formula & space group & method & remark & result & measured \\
\hline
half-Heusler CoZrSb & F-43m & BEEF-vdW & - & bulk elastic modulus 132 GPa & bulk modulus 135 GPa \\
monoclinic strontium monoaluminate & - & HSEsol & - & volume 13.4 A^3/atom & volume 13.71 Å³/atom (diffraction) \\
barium zinc oxysulfide (BaZnOS) & Cmcm & SCAN & - & E_f -2.05 eV atom⁻¹ & - \\
gadolinium ferrite (GdFeO3) & Pnma & r2SCAN & in its own antiferromagnetic order & total magnetic moment per atom 0.00 μB/atom & saturation moment per atom 0.0098 μB (orthoferrite, in a saturating field, weak ferromagnetic moment of canted antiferromagnet) \\
CsCl-type caesium iodide & Pm-3m & PBEsol & - & cell length a 4.507 angstrom & a = 4.568 Å (CsCl structure, 299 K) \\
In4P6S18 & P21/c & MS2 & - & cell length a 7.235 angstrom; unit-cell parameter b 10.587 angstrom; unit-cell parameter c 18.364 angstrom; beta 106.35 deg & - \\
alpha-BaZn2As2 & Pnma & LDA & - & cell length a 9.759 angstrom; unit-cell parameter b 4.163 angstrom; unit-cell parameter c 10.656 angstrom & a = 10.01, b = 4.246, c = 10.91 Å (diffraction, on the paper's own axes) \\
calomel (mercury monochloride) & - & HSE06+D3 & - & volume 27.1 A^3/atom & volume 27.35 Å³/atom (diffraction) \\
KSbSe2 & P-1 & MS2 & it relaxed far from the starting structure & volume 32.9 A^3/atom & volume 30.48 Å³/atom (diffraction) \\
1T-titanium(IV) selenide & - & LAK & without LO-TO splitting & ω_max(Γ) 297 cm-1 & - \\
scheelite-type BaMoO4 & I41/a & PBE & the highest polar mode's & TO(Γ) frequency 789 cm-1 & - \\
zinc hexathiohypodiphosphate (Zn2P2S6) & C2/m & LAK & - & volume 21.0 A^3/atom & - \\